formula  symmetry  method  remark  calculated energy band gap [eV]  observed
HgSnF6  R-3  DFT-HSE06  -  4.44  -
MgZnSnSe4  I-4  DFT-HSE06  -  1.92  -
BaGe2Cl6  C2/m  DFT-HSE06  -  3.45  -
InAlS3  Pnnm  r2SCAN+rVV10  -  2.40  -
NdMgSnSb  P4/nmm  r2SCAN+rVV10  4f levels left out  0.00  -
LiMgFe4P4  P-3m1  DFT-r2SCAN  -  0.00  -
Mg5Ni3Si4  Pm  DFT (LDA)  -  0.00  -
Cu2SnF6  C2/m  DFT-HSE06  -  1.54  -
ThRhP  I4_1md  DFT-r2SCAN  -  0.00  -
WMo7N12  P1  DFT-r2SCAN  -  0.00  -
Sr2Ca(BO3)2  C2/m  an optimally tuned hybrid with spin-orbit coupling  -  7.20  -
BaZn(CO3)2  R-3  DD-r2SCANH with spin-orbit coupling  -  8.08  -
Ge2OS  P-1  vdW-DF3-opt2  -  0.58  -
Hg4SiO4  I4_1/a  DFT-HSE06  -  1.86  -
Ba2IrPtGa2  P2_1  DFT-r2SCAN  -  0.00  -
Ca2AcPtGe2  Pnma  DFT-r2SCAN  -  0.00  -
TbNi2B6  Cmmm  DFT-PBEsol  4f levels left out  0.00  -
Sr2Pb5O12  C2/m  DFT-HSE06  -  2.40  -
Ca2SbI  R-3m  DFT-HSE06  -  1.76  -
Sr4CdRe2O12  P-1  DFT-r2SCAN  -  2.49  -
zinc antimonate (ZnSb2O6)  P-31m  DFT-HSE06  -  3.47  ZnSb2O6 (P42/mnm): band gap 3.35 eV (powder, UV-vis diffuse reflectance)
MoSi2N4  P6_3/mmc  DFT-HSE06  -  2.24  MoSi2N4 (P-6m2): band gap 1.94 eV (film, 2D layer grown by CVD)
Ba2AlGe  Pmmn  r2SCAN+rVV10  -  0.00  -
RbCaAs  P4/nmm  DFT-r2SCAN  -  1.85  -